Q: What does BLYP give for YKS2 (R3m)?
A: The theoretical band-gap energy is 2.54 eV.
When YKS2 (R-3m) is measured, the band gap is 4.01 eV (doped, band edge in photoluminescence excitation).